RPA@r2SCAN run on LiYAuGa (F-43m) finished: energy of formation = -0.64 eV/atom
HSE run on Li4SrAs2 (R-3m), on the lattice of Li4SrP2 finished: theoretical smallest direct gap = 2.274 eV
PET-MAD-S 1.6 (machine-learned potential) run on Sc₄AuGa₃ (No. 123) finished: elastic constant C44 = 46.17 GPa, Poisson's ratio (Hill average) = 0.341, longitudinal speed of sound in a polycrystal = 4.293 km/s, transverse speed of sound in a polycrystal = 2.111 km/s, elastic Debye temperature = 264.4 K
r2SCAN+SOC run on cubic strontium titanate finished: theoretical band gap = 2.26 eV; vs lab value: band gap = 3.25 eV (perovskite, indirect)
r²SCAN run on W5TiN6 (P-6m2) finished: density of states within about 0.4 eV of the Fermi level = 0.426 states/eV per atom
GFN1-xTB (tight binding) run on ramsdellite TiO2 (Pnma), at 10 GPa (remark: without LO-TO splitting) finished: top optical phonon = 799 cm-1; vs lab value: TiO2 (P42/mnm) at ambient pressure: highest zone-centre phonon = 828 cm⁻¹ (300 K, polarised Raman)
SevenNet-0 (machine-learned potential) run on HfNiBi (No. 216), +3% (110) biaxial strain, out-of-plane dimension fixed finished: lowest optical phonon at the zone centre (negative if imaginary) = 104.6 cm⁻¹
GGA-PBEsol run on Mg₂Cu₂Al (No. 71) finished: theoretical band gap = 0.00 eV